HSE06 run on cubic perovskite EuTiO3 finished: rigidity modulus μ of the isotropic aggregate = 121 GPa, E_iso = 301 GPa, isotropic Poisson ratio ν = 0.243, elastic modulus C11 = 359 GPa, elastic modulus C12 = 114 GPa, elastic modulus C13 = 114 GPa [experimental value: Young's modulus 280 GPa (from the resonant ultrasound elastic moduli of Li et al.), C11 307.2 GPa (cubic perovskite, single crystal, 288 K, resonant ultrasound spectroscopy), C12 107.1 GPa (at 288 K, by resonant ultrasound spectroscopy, on a single crystal)]
LAK run on hcp Ho [P63/mmc] finished: rigidity modulus μ of the isotropic aggregate = 31.3 GPa, E_iso = 76.4 GPa, isotropic Poisson ratio ν = 0.221, elastic modulus C11 = 89.8 GPa, elastic modulus C12 = 33.2 GPa, elastic modulus C13 = 17.3 GPa [experimental value: shear modulus 26.7 GPa (hcp), Young's modulus 64.8 GPa (hexagonal), Poisson's ratio 0.255 (derived from other measured elastic data), C11 76.2 GPa (hcp, single crystal, 300 K), C12 26.1 GPa (hcp, 300 K), C13 20.6 GPa (hcp, single crystal, 300 K)]
vdW-DF-cx run on hexagonal close-packed Tc finished: rigidity modulus μ of the isotropic aggregate = 149 GPa, E_iso = 387 GPa, isotropic Poisson ratio ν = 0.300, elastic modulus C11 = 526 GPa, elastic modulus C12 = 246 GPa, elastic modulus C13 = 194 GPa [experimental value: shear modulus 124 GPa (hcp, polycrystal, 78 K), Young's modulus 322 GPa (hcp, polycrystal, 298 K), Poisson's ratio 0.31 (hcp)]
revPBE run on cubic Sc2O3 [Ia-3] finished: rigidity modulus μ of the isotropic aggregate = 77.5 GPa, E_iso = 200 GPa, isotropic Poisson ratio ν = 0.289, elastic modulus C11 = 255 GPa, elastic modulus C12 = 109 GPa, elastic modulus C13 = 109 GPa [experimental value: shear modulus 90 GPa (cubic, 293 K), Young's modulus 225 GPa (ceramic), Poisson's ratio 0.288 (polycrystal, 99.8% dense, ultrasonic pulse-echo)]
PBEsol run on wurtzite ZnS [#186] finished: rigidity modulus μ of the isotropic aggregate = 34.1 GPa, E_iso = 89.4 GPa, isotropic Poisson ratio ν = 0.310, elastic modulus C11 = 126 GPa, elastic modulus C12 = 59.6 GPa, elastic modulus C13 = 46.3 GPa [experimental value: shear modulus 33.3 GPa (single crystal), Young's modulus 87.3 GPa (single crystal), Poisson's ratio 0.31 (single crystal), C11 122 GPa (single crystal, ultrasonic), C12 59 GPa (single crystal, ultrasonic), C13 50.9 GPa]
PBE0 run on B1 PbTe finished: rigidity modulus μ of the isotropic aggregate = 26.9 GPa, E_iso = 66.6 GPa, isotropic Poisson ratio ν = 0.240, elastic modulus C11 = 116 GPa, elastic modulus C12 = 5.7 GPa, elastic modulus C13 = 5.7 GPa [experimental value: shear modulus 23.1 GPa, Young's modulus 58 GPa, Poisson's ratio 0.26, C11 105.3 GPa (rock salt, 300 K), C12 7.7 GPa (300 K)]
PBE run on alpha-Bi finished: rigidity modulus μ of the isotropic aggregate = 12.9 GPa, E_iso = 33.7 GPa, isotropic Poisson ratio ν = 0.306, elastic modulus C11 = 67.3 GPa, elastic modulus C12 = 22.8 GPa, elastic modulus C13 = 19.6 GPa [experimental value: shear modulus 12 GPa, Young's modulus 31.7 GPa (in tension), Poisson's ratio 0.33 (polycrystal, 295 K), C11 62.8 GPa (trigonal, single crystal, 293 K), C12 24.7 GPa (single crystal, 300 K), C13 24.5 GPa (301 K)]
rev-vdW-DF2 run on orthorhombic NaOsO3 [#62] finished: rigidity modulus μ of the isotropic aggregate = 91.3 GPa, E_iso = 230 GPa, isotropic Poisson ratio ν = 0.259, elastic modulus C11 = 282 GPa, elastic modulus C12 = 72.3 GPa, elastic modulus C13 = 146 GPa